formula & symmetry & system & theory & remark & calculated VBM–CBM gap [eV] & measured \\
\hline
In2GeSiO7 & Cm, no. 8 & ε_biax = +2% in the (010) plane & RPBE+D3 & - & 2.5 & - \\
Zn2CdMgTe4 & Cm, no. 8 & - & GLLB-SC & - & 2.1 & - \\
Hf2SrBaO6 & P4/mmm, no. 123 & ε_biax = +1% in the (110) plane & GGA-PBEsol & - & 3.5 & - \\
NbTaO5 & Pm, no. 6 & at p = 6 GPa & LAK & - & 2.6 & - \\
Pb5C4Ge & P3m1, no. 156 & - & GGA-PBEsol & - & 0.0 & - \\
cubic perovskite strontium titanium oxide & - & +2% strain along [110], no Poisson relaxation & GW (G₀W₀@PBE) & - & 3.2 & unstrained SrTiO3 (Pm-3m): band gap = 3.2 eV (powder, photoelectrochemical photocurrent spectrum) \\
TiVGe4 & F222 & +0.8% uniaxial strain along [100] & rev-vdW-DF2 & - & 0.0 & - \\
Zr3HfO8 & C222, no. 21 & ε_biax = -1.5% in the (100) plane & HSE06@PBE & - & 5.9 & - \\
WZrO5 & I4mm, no. 107 & at p = 5 GPa & GGA-PBE & - & 1.5 & - \\
Ti2ZrHfO8 & C222, no. 21 & - & HSE03 & - & 3.5 & - \\
Zr2Sr3O7 & I4/mmm, no. 139 & at the lattice parameters of Sr3Ti2O7 & GGA-PBEsol & - & 3.4 & - \\
TaNb3O8 & Pmmm & - & r2SCAN+rVV10 & - & 0.0 & - \\
Sr3LiSbO6 & R-3c, no. 167 & - & PBE0@PBE & - & 5.6 & - \\
Ge4S2SeTe & Cm, no. 8 & - & GGA-PBE & - & 0.3 & - \\
SnMoHf2S8 & - & two-dimensional (2D) nanosheet & DFT-LDA & - & 0.0 & - \\
GaTlSeTe & Fmmm, no. 69 & +0.8% [100] uniaxial strain & HSE06@PBE & doubtful: the k-points may have missed a band edge, or a crossing of bands & 0.7 & - \\